HSE06@PBE predicts that a (112̄0) slab of trigonal Zn₃SeTe₂ (space group P3m1) (4.2 Å film) has a theoretical minimum direct band gap of 3.265 eV.
GGA-PBEsol predicts that tetragonal Al₃PAs₂ (space group I4̄m2) has a theoretical minimum direct band gap of 1.711 eV.
GGA-PBEsol gives the (0001) surface of KMo3Te3 (space group P63/m) (9.1 Å film) a theoretical minimum direct band gap of 0.252 eV.
HSE06@PBE gives the (11-20) surface of AlGaN2 (space group P3m1) (9.5 Å film) a theoretical minimum direct band gap of 3.489 eV.
HSE06@PBE gives a 2D slab of rhombohedral Ga₂SeS (space group R3m) (1 layer) a theoretical minimum direct band gap of 3.194 eV.
HSE06@PBE gives the (001) surface of SnSiO4 (space group P21) (9.4 Å film) a theoretical minimum direct band gap of 4.300 eV.
HSE06@PBE gives a 2D slab of hexagonal BN (boron nitride) (space group P6̄m2) (1 layer) a theoretical minimum direct band gap of 6.114 eV. In experiments on BN (hexagonal (layered), P63/mmc), the smallest direct gap is 6.42 eV (film, 300 K, photocurrent excitation spectroscopy).
HSE gives a (001) slab of marcasite iron disulfide (5.1 Å film) (remark: doubtful: the k-mesh, or the interpolation on it, may be too coarse) a theoretical minimum direct band gap of 0.206 eV.